Computed values

- ReNi7 [Fm-3m]: DFT-PBEsol density of states within about 0.2 eV of the Fermi energy 1.527 states/eV per atom, spin polarisation near the Fermi level -25.03 %, highest spin magnetic moment among all atomic sites 0.706 Bohr magnetons
- Al4SnNi7 [P-3m1, No. 164]: OFR2 density of states within about 0.4 eV of the Fermi energy 0.550 states/eV per atom
- IrCu2Al3 [P-3m1]: DFT-HSE06 theoretical Eg 0.00 eV
- NiLaO6I [P312, No. 149]: DFT-PBEsol (remark: without LO-TO splitting) ω_max(Γ) 674 cm-1
- GaMnV [I4mm, No. 107]: DFT-HSE06 density of states within about 0.2 eV of the Fermi energy 0.585 states/eV per atom, mean Fermi velocity ⟨vF⟩ 4.041 10⁵ m/s
- Ca2HfO4 [I4/mmm]: DFT (LDA) theoretical Eg 3.44 eV
- PuGe2 [C2/c], +2.25% uniaxial strain along [001]: DFT-r2SCAN volume per atom 22.0 A^3/atom [measured: unstrained PuGe2 (I41/amd): volume = 19.36 Å³/atom (diffraction)]
- GaZn3Pd4Ba2 [P-4m2, No. 115]: DFT-PBEsol ΔHf -0.52 eV per atom
- Al5GaInN7 [R3m, No. 160]: r2SCAN+SOC theoretical Eg 1.84 eV
- RhYLiSb [F-43m, No. 216]: DFT-PBEsol volume per atom 17.7 A^3/atom
- Ni5Pd2Fe2 [C2/m, No. 12]: DFT-PBEsol unit-cell parameter a 10.76 angstrom, b lattice parameter 3.571 angstrom, lattice parameter c 5.741 angstrom, ρ 9.801 g/cm3, mean nearest-neighbour (NN) spacing 2.463 angstrom, conventional-cell β 108.3 °
- ordered Sn0.375Ge0.625 [R3m, No. 160]: GFN1-xTB (tight binding) volume per atom 27.6 A^3/atom
- CdAg2GeSeTe3 [P1, No. 1]: DFT-r2SCAN (remark: doubtful: a label or description may not fit the structure that was computed) volume per atom 30.7 A^3/atom
- Ti6NiBi2 [P-62m]: PET-OMat-S (machine-learned potential) (remark: without LO-TO splitting) ω_max(Γ) 278 cm-1
- CdGa4Sb4Se [R3m]: DFT-HSE06 theoretical smallest direct gap 0.774 eV
- SnAg2BeSe4 [I-42m, No. 121], (001) plane strained biaxially by -1%: PET-MAD-S 1.6 (machine-learned potential) volume per atom 24.2 A^3/atom